* Cd2SnSiP4 [I-4]: DFT-HSE06 theoretical energy band gap 2.0 eV
* Au3Ag3Ga [P63/m], (10-11) surface, 7.6 Å film: DFT-HSE06 theoretical energy band gap 0.0 eV
* lanthanum oxide bromide (LaOBr), slab model of the (101) surface, around 14 Å in thickness: HSEsol theoretical energy band gap 4.1 eV
* Y3Co2Sn3(010) [C2/m], 10.8 Å thick: DFT-r2SCAN theoretical energy band gap 0.0 eV
* RbNa2ReO4 [I-4]: DFT-PBEsol theoretical energy band gap 1.8 eV
* Zr2FeSi2(100) [P4/mbm], 12.3 Å thick: DFT-HSE06 theoretical energy band gap 0.0 eV
* Ru3Rh(100) [Imm2], 4.0 Å thick: DFT-HSE06 theoretical energy band gap 0.0 eV
* Zr3Au2In(110) [P4/mmm], 8.7 Å thick: DFT-r2SCAN theoretical energy band gap 0.0 eV
* BiSeI [P21/m]: HSE12 theoretical energy band gap 2.1 eV; vs lab value: BiSeI (Pnma): band gap = 1.3 eV (experimental value quoted from Springer Materials)
* LiLuS2(101) [I4_1/amd], 9.5 Å thick: HISS+SOC theoretical energy band gap 4.0 eV
* Sc3Ti3FeSb2 [P-62m]: DFT-PBEsol theoretical energy band gap 0.0 eV
* BaIrO4 [C2/c]: DFT-HSE06 theoretical energy band gap 1.6 eV
* RbLi2InCl6 [R-3]: DFT-HSE06 theoretical energy band gap 5.4 eV
* silver indium disulfide (AgInS2) [Pmn2_1], (100)-oriented surface, 4.1 Å thick: DFT-HSE06 theoretical energy band gap 2.6 eV; vs lab value: bulk AgInS2 (phase not stated): band gap = 1.87 eV (approximate)
* Zr5NO2, slab model of the (110) surface, slab thickness of about 10 Å, indexed in the ordered cell, O atoms nearest the surface replaced with C: DFT-HSE06 theoretical energy band gap 0.0 eV
* HfWS4 [P2_1]: DFT-HSE06 theoretical energy band gap 0.0 eV